gamma′-trinickel aluminide
functional: MS2
lattice constant a: 3.520 Å
measured: a = 3.56 Å (L12, no ternary addition)

α-BFO
functional: rVV10
volume: 13 Å³/atom
measured: volume 12.40 Å³/atom (10 K, diffraction)

calcite-type magnesium carbonate
functional: PBE+D3
electronic permittivity: 2.78

PrAlO3 (praseodymium aluminate) (R-3c)
functional: rVV10
volume: 11 Å³/atom
measured: volume 10.78 Å³/atom (diffraction)

rock-salt TiN (Fm-3m)
functional: r2SCAN+D4
volume: 9 Å³/atom
measured: volume 9.51 Å³/atom (diffraction)

Ba2B10O17 (P-1)
functional: revPBE+D3
volume: 11 Å³/atom
measured: volume 10.64 Å³/atom (296 K, diffraction)

cubic magnesium germanide
functional: r2SCAN+D4
volume: 21 Å³/atom

α-bismuth triselenide
functional: DFT (r2SCAN)
elastic constant C33: 19.1 GPa
elastic constant C44: 8.8 GPa

pyrochlore ytterbium titanate
functional: vdW-DF3-opt2
formation energy: -3.3 eV/atom

MnSO4 (Cmcm)
functional: SCAN
spin moment of Mn: 4.20 μB
measured: ordered moment 4.8 μB (orthorhombic, for Mn, 4.2 K)

KY(TeO3)2 (Pnma)
functional: HSE06+D3
volume: 17 Å³/atom
measured: volume 17.39 Å³/atom (298 K, diffraction)

filled skutterudite LaFe4Sb12
functional: PBE0
spin moment of Fe: 2.09 μB

Ca2Ge (Pnma)
functional: rev-vdW-DF2
volume: 27 Å³/atom
measured: Ca2Ge (P63mc): volume 31.39 Å³/atom (diffraction)

spinel LiTi2O4 (Fd-3m)
functional: revPBE
remark: the same as without the splitting, since it is a metal in revPBE
highest phonon at Γ with LO-TO splitting: 608 cm⁻¹

CoPS3 (cobalt phosphorus trisulfide) (C2/m)
functional: PBE0
Debye temperature: 241 K

Th2Se5 (Pbcn)
functional: optB88-vdW
volume: 25 Å³/atom
measured: volume 24.07 Å³/atom (diffraction)

FeB-type thorium monosilicide
functional: r2SCAN0
formation energy: -0.9 eV/atom
measured: formation enthalpy -126 kJ/mol, or -0.653 eV/atom (298 K)

Sr2(VO)3(SeO3)5 (Pnma)
functional: PBE+D3
lattice constant a: 16.687 Å
lattice constant b: 10.689 Å
lattice constant c: 9.085 Å
measured: a = 16.921, b = 10.644, c = 9.059 Å (293 K, diffraction, on the paper's own axes)

NaCaB5O6(OH)6·5H2O (P-1)
functional: DFT (PBE)
bulk modulus: 31 GPa

wurtzite cadmium(II) sulfide (P63mc)
functional: DFT (r2SCAN)
lattice constant a: 4.164 Å
lattice constant c: 6.766 Å
measured: a = 4.135, c = 6.712 Å (298 K, powder X-ray diffraction)

cubic ZrO2 (Fm-3m)
functional: optB86b-vdW
lattice constant a: 5.092 Å
measured: a = 5.08 Å (fluorite)

rock-salt RbBr (Fm-3m)
functional: r2SCANh
remark: of the electrons alone, at long wavelengths
refractive index: 1.54
birefringence: 0.000
measured: refractive index 1.553 (powder, at 589 nm, grain immersion in white light)

B2 RhAl (Pm-3m)
functional: r2SCAN+rVV10
formation energy: -1.2 eV/atom
measured: formation enthalpy -212.7 kJ/mol (powder, direct synthesis calorimetry)

chalcopyrite zinc silicon phosphide (I-42d)
functional: HSE06+D3
isotropic shear modulus: 59.4 GPa
isotropic Young's modulus: 149 GPa
isotropic Poisson's ratio: 0.253
elastic constant C11: 156 GPa
elastic constant C12: 69.7 GPa
elastic constant C13: 75.5 GPa